First-principles data

1. tetragonal strontium stannate (space group I4/mcm): HSE calculated electronic band gap 3.54 eV [experimental value: SrSnO3 (Pnma): optical gap 4.1 eV (roughly, an indirect gap, at an unstated temperature)]